Calculated properties

Compound  Space group  System  Functional  Remark  Highest-frequency Γ mode without LO–TO splitting [1/cm]  observed
Ag2Cd  I4/mmm, #139  ε_biax = -1.5% in the (001) plane  PET-OMAD-S (machine-learned potential)  without LO-TO splitting  138  -
HgMgS2  R3m, #160  -  LDA  without LO-TO splitting  341  -
nitrate of potash (KNO3)  R3m, #160  [1-100] axis strained by +3%, remaining dimensions unchanged  PBE  without LO-TO splitting  1340  -
ε-cobalt monosilicide  -  -  PBEsol  without LO-TO splitting  441  highest zone-centre phonon = 420 cm⁻¹ (single crystal, infrared reflectivity)
MgAlCH  P4/mmm  -0.75% uniaxial strain along [110]  RPBE  without LO-TO splitting  916  -
titanium orthosilicate (TiSiO4)  R-3m, #166  -  rigid-ion Morse (force field)  without LO-TO splitting  1113  -
MoSe4Ta  P-6m2, #187  -  rev-vdW-DF2  without LO-TO splitting  331  -
HgSTeZn  Pmm2, #25  sheared by +4.5% between the [100] and [001] axes  LDA  without LO-TO splitting  259  -
titanium disulphide (TiS2)  P-3m1, #164  ε_biax = +1% in the (0001) plane  r2SCAN+rVV10  without LO-TO splitting  371  -
SnGe  P63mc  +1.6% uniaxial strain along [11-20], other dimensions held  PET-OMat-S (machine-learned potential)  without LO-TO splitting  218  -
Ga3Pt2  P-3m1, #164  -  CHGNet 0.3.0 (machine-learned potential)  without LO-TO splitting  158  -
rock-salt RbBr  Fm-3m  -  PBEsol  without LO-TO splitting  85  RbBr (Fm-3m): highest zone-centre phonon = 88 cm⁻¹ (film, far-infrared transmission)
galena (PbS)  Fm-3m  -  revTPSS  without LO-TO splitting  77  highest zone-centre phonon = 65.04 cm⁻¹ (300 K, zone-centre TO phonon)
Ni2RuSi6  Immm, #71  -  PET-OMat-S (machine-learned potential)  without LO-TO splitting  375  -
Cd3In  Pm-3m  -  PET-OMat-S (machine-learned potential)  without LO-TO splitting  106  -
MoSeTe  R3m, #160  sheared by +6.75% between the [1-100] and [11-20] axes  PET-OMat-S+D3(BJ) (machine-learned potential)  without LO-TO splitting  320  -
AsCl2CsSr2  P-6m2, #187  -  PW91  without LO-TO splitting  178  -
tetragonal rutile vanadium(IV) oxide  -  -  PET-OMAD-S (machine-learned potential)  without LO-TO splitting  690  VO2 (low-temperature phase, P21/c): highest zone-centre phonon = 710 cm⁻¹ (infrared-active, E perpendicular to a_m, infrared spectroscopy)
AlGaN2  R3m, #160  +3% biaxial strain parallel to (11-20), zero out-of-plane strain  PET-MAD-S 1.6 (machine-learned potential)  without LO-TO splitting  667  -
cadmium diiodide (CdI2)  -  isolated sheet, +1.5% in-plane biaxial strain  WC  without LO-TO splitting  150  -
BaCaO6Zr2  Amm2, #38  -  SevenNet-l3i5 (machine-learned potential)  without LO-TO splitting  738  -
GaSnSr  P63/mmc, #194  -  vdW-DF-C09  without LO-TO splitting  197  -
FePtNi6  P4/mmm  -  EAM (force field)  without LO-TO splitting  308  -
zinc-blende gallium(III) antimonide  -  -  LDA  without LO-TO splitting  228  highest zone-centre phonon = 225.6 cm⁻¹ (zinc blende, Raman scattering)